First-principles data

According to bond-order (force field), zinc telluride (+1% biaxial strain in the (001) plane, other dimensions held) has a strain energy Es of 2.024 meV per atom and a mean in-plane stress (negative in compression) of 1.158 GPa. According to DFT (PBEsol), cubic nickel germanide in #198 has a DOS within ~0.2 eV of EF of 0.386 states/eV per atom and a relative energy E_rel (reference: Pnma structure) of 137.8 meV per atom. According to DFT (PBEsol), rhombohedral CdSrF4 in #166 has a me* of 0.53 m_0. At the MACE-MPA-0+D3(BJ) (machine-learned potential) level, tetragonal SnCsI2Br in #123 (+2.4% biaxial strain in the (001) plane, other dimensions held) (remark: without LO-TO splitting) shows a highest Γ-point phonon frequency of 49 cm^-1. At the DFT (r2SCAN) level, TaNbN2 in Pmma shows a DOS within ~0.4 eV of EF of 0.159 states/eV per atom. According to DFT (LDA), rhombohedral ordered Cd0.5Zn0.5Se in #160 has a formation energy from the elements of -0.52 eV atom⁻¹. According to DFT (PBEsol), rhombohedral perovskite potassium niobate has a mean atomic volume of 13.1 Å3/atom. In the lab, KNbO3 (P4mm) shows a volume of 12.98 Å³/atom (diffraction). According to revTPSS, tetragonal Al2RuLa3O9 in #123 has a calculated bandgap energy of 0.00 eV. At the DFT (LDA) level, rhombohedral PtMn3N in #166 (at 8 GPa) shows a magnetization M of 0.00 μ_B/atom. According to PET-MAD-S 1.6 (machine-learned potential), tetragonal SnTiSr2O6 in #87 (+1% biaxial strain in the (001) plane) has a mean atomic volume of 12.8 Å3/atom. According to DFT (PBEsol), tetragonal LiNaAsPN4 in #82 (-0.75% uniaxial strain along [001]) has a unit-cell parameter a of 4.959 Å, a unit cell dimension c of 7.089 Å, a theoretical density of 3.655 g/cc, a mean nearest-neighbour (NN) spacing of 1.821 Å, a smallest first-neighbour distance of nitrogen of 1.648 Å and a longest N–X distance (X = first-shell neighbor) of 1.810 Å. According to GFN1-xTB (tight binding), hexagonal MoTi2NbS8 in #187 has a mean atomic volume of 16.9 Å3/atom. At the DFT (PBE) level, cubic ZnCuAs in #216 shows a mean atomic volume of 17.5 Å3/atom. According to SevenNet-l3i5+D3(BJ) (machine-learned potential), orthorhombic ordered Hf0.5Zr0.5O2 in #65 has a Hill shear modulus of 89.89 GPa, a Young's modulus E in the Hill approximation of 236.0 GPa, a relative energy E_rel (reference: Pmmn structure) of 17.26 meV per atom, a ν (Hill average) of 0.313, a speed of sound (longitudinal, polycrystalline) of 6.779 km/s and a transverse wave speed cT in a polycrystalline solid of 3.537 km/s. At the DFT (PBEsol) level, rock-salt barium sulfide in #225 (+0.5% biaxial strain in the (001) plane) shows a lowest q = 0 optical phonon frequency ν_opt (minus sign if imaginary) of 141.0 cm^-1 and a mean high-frequency relative permittivity of 5.040. Measurements on unstrained BaS (rock-salt, Fm-3m) find an electronic permittivity of 4.5. At the DFT (PBE) level, NiSi2 in Fm-3m (+1.8% shear strain between [001] and [110]) shows a DOS within ~0.2 eV of EF of 0.305 states/eV per atom, a ⟨vF⟩ of 6.704 10⁵ m/s, a strain energy Es of 0.812 meV per atom and a shear component of the stress tensor of 1.186 GPa.